DFT results

According to PBEsol, C₂Ge₂Sn (Imm2) has an atomic volume of 15.9 Å³ per atom.
At the r²SCAN level, O₆RaSb₂ (P3̄1m) (-1.5% (0001) biaxial strain) shows an atomic volume of 16.2 Å³ per atom.
According to PET-OMAD-S (machine-learned potential), Ca₃O₈V₂ (C2) (remark: doubtful) has an atomic volume of 12.8 Å³ per atom.
According to PBEsol, BiCl₆Li₂Rb (R3̄) has an atomic volume of 29.2 Å³ per atom.
According to PBEsol, ε-NTa (P6̄2m) has an atomic volume of 11.2 Å³ per atom. Experimentally, NTa (P-62m) has a volume of 11.34 Å³/atom (diffraction).
At the PBEsol level, AsCdGa₂O₇P (R3) shows an atomic volume of 14.6 Å³ per atom.
At the PBEsol level, In₅LaMn (P4/mmm) (-1% (100) biaxial strain) shows an atomic volume of 23.3 Å³ per atom.
According to PET-OMat-S (machine-learned potential), O₄TiZr (C2/m) (+1.5% strain applied along the [001] axis) has an atomic volume of 13.7 Å³ per atom.
At the GFN1-xTB (tight binding) level, Ge7C (Pmm2) shows an atomic volume of 21.1 Å³ per atom.
At the SevenNet-l3i5 (machine-learned potential) level, Pd₅Pt₂ (C2/m) (+1% (001) biaxial strain) shows an atomic volume of 15.6 Å³ per atom.
According to EAM (force field), Ni₇Ta (Fm3̄m) has an atomic volume of 11.4 Å³ per atom.
According to r2SCAN+rVV10+SOC, Cu2Te (P4/nmm) has an atomic volume of 16.9 Å³ per atom.